First-principles data

β-germanium nitride (space group P63/m, #176)
functional: DFT (PBE)
remark: doubtful
formation energy: -0.04 eV per atom
measured: Ge3N4 (phase not stated): formation enthalpy = -65.3 kJ/mol (298 K)

HfTi2RuO8 (space group Pm)
functional: DFT (PBEsol)
remark: doubtful
formation energy: -2.63 eV per atom

intermetallic WCo2Al (space group Fm-3m, #225), ferromagnetic order
functional: DFT (LDA)
remark: doubtful: it includes the strain energy of another functional's geometry
formation energy: -0.22 eV per atom

thallium manganese cobalt iodide (Tl2MnCoI6) (space group P-3m1, #164)
functional: DFT (PBE)
formation energy: -0.46 eV per atom

InAl2BN4 (space group Cm, #8)
functional: SevenNet-0 (machine-learned potential)
formation energy: -0.68 eV per atom

TaNbSi4 (space group P2)
functional: optB88-vdW
remark: doubtful: it includes the strain energy of another functional's geometry
formation energy: -0.34 eV per atom

Si8C3Ge5 (space group Pm, #6)
functional: DFT (PBEsol)
formation energy: 0.47 eV per atom

galena (lead(II) sulfide)
functional: DFT (r2SCAN)
formation energy: -0.70 eV per atom
measured: formation enthalpy = -24 kcal/mol (galena, 298 K)

In4AlP5 (space group Imm2)
functional: SCAN
remark: doubtful: it includes the strain energy of another functional's geometry
formation energy: -0.42 eV per atom

Nb2SSeTe2 (space group P3m1, #156)
functional: PBE+D3(BJ)
formation energy: -0.71 eV per atom

Cd3S2Se (space group I-4m2, #119)
functional: DFT (LDA)
formation energy: -0.62 eV per atom

iron cobalt zinc carbide (Fe3Co3Zn2C2) (space group P4mm, #99)
functional: SevenNet-l3i5 (machine-learned potential)
formation energy: -0.06 eV per atom

scandium aluminum nitride (Sc2AlN3) (space group I-4m2, #119)
functional: MACE-MPA-0 (machine-learned potential)
remark: doubtful: it relaxed to a cell whose proportions differ from the given one's by over 8%
formation energy: -1.52 eV per atom

Cu5ZnO6 (space group Amm2)
functional: RPBE+D3
remark: doubtful: it includes the strain energy of another functional's geometry
formation energy: -0.47 eV per atom

defect chalcopyrite zinc thiogallate
functional: MACE-MPA-0+D3(BJ) (machine-learned potential)
formation energy: -0.84 eV per atom

In2PAs (space group C2, #5)
functional: PET-MAD-S 1.6 (machine-learned potential)
formation energy: -0.37 eV per atom

magnesium zinc gallium oxide (MgZnGa4O8) (space group F-43m, #216)
functional: DFT (PBEsol)
formation energy: -2.04 eV per atom

calcium titanium tin oxide (Ca2TiSnO6) (space group P4/mmm, #123)
functional: DFT (PBE)
formation energy: -2.53 eV per atom

ReSnS2Te2 (space group P-6m2, #187)
functional: rev-vdW-DF2
formation energy: -0.06 eV per atom

lead hafnium tin oxide (Pb2HfSnO6) (space group Fm-3m, #225)
functional: DFT (PBE)
formation energy: -1.95 eV per atom

intermetallic TiRuCoNi (space group F-43m, #216)
functional: PBE+rVV10L
formation energy: -0.17 eV per atom

cesium sodium iron oxide (CsNa7Fe2O6) (space group C2/m, #12)
functional: PBE+U
formation energy: -1.54 eV per atom

intermetallic Fe7Co6Ni (space group P2/m, #10)
functional: DFT (PBE)
formation energy: -0.04 eV per atom

gamma titanium aluminide
functional: DFT (PBE)
formation energy: -0.42 eV per atom
measured: formation enthalpy = -72.7 kJ/mol